Calculated properties

Calculations on PbMn2O6 (P-31m) with r2SCAN+U yield an energy of formation of -1.6 eV per atom.
Calculations on Cu<sub>5</sub>Zn<sub>2</sub>Si (#139) with DFT (r2SCAN) yield an energy of formation of -0.1 eV per atom.
With DFT (r2SCAN), we obtain for Ag<sub>3</sub>TiSe<sub>4</sub> (#215) an energy of formation of -0.5 eV per atom.
With hybrid DFT (HSE06), we obtain for monoclinic samarium oxymolybdate an energy of formation of -3.0 eV per atom.
With r2SCAN+rVV10, we obtain for MgBe<sub>2</sub>Te<sub>3</sub> (#36) an energy of formation of -0.6 eV per atom.
With r2SCAN+U, we obtain for wilhelmkleinite (ZnFe<sub>2</sub>(AsO<sub>4</sub>)<sub>2</sub>(OH)<sub>2</sub>) an energy of formation of -1.5 eV per atom.
Calculations on La<sub>3</sub>Cu<sub>2</sub> (#148) with DFT (r2SCAN) yield an energy of formation of -0.1 eV per atom.
Calculations on Cu<sub>5</sub>Ge (#155) with optB86b-vdW yield an energy of formation of 0.0 eV per atom.
Calculations on Y<sub>3</sub>Pd<sub>4</sub> (#148) with DFT (r2SCAN) yield an energy of formation of -0.9 eV per atom. Experimentally, it has a formation enthalpy of -650 kJ/mol (give or take 0.038, by direct-synthesis calorimetry).
With r2SCAN+rVV10, we obtain for Na<sub>2</sub>Ba<sub>3</sub>(CN<sub>2</sub>)<sub>4</sub> (#14) an energy of formation of -0.9 eV per atom.
With DFT (r2SCAN), we obtain for Co<sub>2</sub>AlB<sub>2</sub> (#65) an energy of formation of -0.3 eV per atom.
With DFT (r2SCAN), we obtain for CdZn<sub>2</sub>S<sub>3</sub> (#36) an energy of formation of -0.9 eV per atom.
With DFT (r2SCAN), we obtain for Zr4NiCu (I422) an energy of formation of -0.2 eV per atom.
Calculations on Tm<sub>2</sub>SnTe (#141) with r2SCAN+rVV10 yield an energy of formation of -1.2 eV per atom.
Calculations on ScTe5 (P21/c) with DFT (r2SCAN) yield an energy of formation of -0.5 eV per atom.
With r2SCAN+rVV10, we obtain for Hg<sub>3</sub>CrO<sub>6</sub> (#2) an energy of formation of -1.0 eV per atom.
With DFT (r2SCAN), we obtain for LaY<sub>2</sub>OsSi<sub>2</sub> (#62) an energy of formation of -0.7 eV per atom.
Calculations on Sc<sub>4</sub>RuAl<sub>3</sub> (#123) with DFT (r2SCAN) yield an energy of formation of -0.6 eV per atom.
Calculations on SrCu<sub>3</sub>Mn<sub>4</sub>O<sub>12</sub> (#204) with r2SCAN+U yield an energy of formation of -1.7 eV per atom.
Calculations on NaSrZn<sub>3</sub>Si (#69) with r2SCAN+rVV10 yield an energy of formation of -0.1 eV per atom.
Calculations on MnPd<sub>7</sub> (#225) with DFT (r2SCAN) yield an energy of formation of -0.2 eV per atom.
Calculations on Zn<sub>2</sub>GeTe<sub>4</sub> (#121) with hybrid DFT (HSE06) yield an energy of formation of -0.4 eV per atom.
Calculations on Ba<sub>4</sub>Sc<sub>3</sub>O<sub>10</sub> (#139) with DFT (r2SCAN) yield an energy of formation of -3.0 eV per atom.
With DFT-PBEsol, we obtain for face-centered tetragonal indium an energy of formation of 0.0 eV per atom.
With r2SCAN+U, we obtain for AgCr(SO<sub>4</sub>)<sub>2</sub> (#12) an energy of formation of -1.6 eV per atom.
With DFT (r2SCAN), we obtain for Y<sub>4</sub>Mg<sub>3</sub>Sn (#229) an energy of formation of -0.3 eV per atom.
With hybrid DFT (HSE06), we obtain for Ti<sub>2</sub>GeO<sub>5</sub> (#59) an energy of formation of -2.5 eV per atom.
With DFT (r2SCAN), we obtain for HfZr<sub>2</sub>Bi<sub>3</sub> (#63) an energy of formation of -0.4 eV per atom.
With HSE06+D3, we obtain for Ca<sub>2</sub>SeBr<sub>2</sub> (#164) an energy of formation of -2.3 eV per atom.
With hybrid DFT (HSE06), we obtain for CuPS (Pnma) an energy of formation of -0.3 eV per atom.
Calculations on ordered TiGe<sub>0.25</sub>Si<sub>0.75</sub> (#11) with DFT (r2SCAN) yield an energy of formation of -0.7 eV per atom.
Calculations on Ca<sub>4</sub>BiI<sub>5</sub> (#12) with hybrid DFT (HSE06) yield an energy of formation of -1.6 eV per atom.